Calculated properties

HSE06@PBE run on GaAlO3 (R-3), (11-20) surface plane, 4.9 Å film finished: calculated smallest direct gap = 3.809 eV [expt.: GaAlO3 (alloy, R-3c): band gap = 6.45 eV (film, XPS energy-loss onset)]
HSE06@PBE run on Al3As2Sb (P3m1), (11-20) surface plane, 10.3 Å film finished: calculated smallest direct gap = 1.357 eV
HSE06@PBE run on 3R-ZrCl2, two-dimensional structure, 5 layers finished: calculated smallest direct gap = 2.028 eV
HSE06@PBE run on MgLiP (P-62m), (10-10) surface plane, 5.7 Å film finished: calculated smallest direct gap = 1.065 eV
DFT-PBEsol run on anatase TiO2 (I41/amd) finished: calculated smallest direct gap = 2.442 eV [expt.: smallest direct gap = 3.5 eV (anatase)]
HSE06@PBE run on ordered Hg0.5Zn0.5S (P3m1) finished: calculated smallest direct gap = 1.454 eV
HSE06@PBE run on LuInO3 (R-3), (0001) surface plane, 9.8 Å film finished: calculated smallest direct gap = 3.797 eV
WC run on MoO3-II (P21/m), sheet, 2 layers finished: calculated smallest direct gap = 2.552 eV [expt.: MoO3 (orthorhombic alpha-MoO3, Pnma): smallest direct gap = 3.2 eV (nanostructure, diffuse reflectance spectroscopy)]
DFT-PBE run on ordered ZnS0.5Te0.5 (P3m1) finished: calculated smallest direct gap = 0.344 eV
DFT-PBEsol run on tetragonal HfO2, (100) surface plane, 8.9 Å film finished: calculated smallest direct gap = 3.323 eV [expt.: bulk HfO2 (phase not stated): smallest direct gap = 5.9 eV]
DFT-PBEsol run on SiHfO4 (P4/nbm), (100) surface plane, 5.0 Å film finished: calculated smallest direct gap = 4.561 eV
DFT-r2SCAN run on LiC (Immm) finished: calculated smallest direct gap = 3.868 eV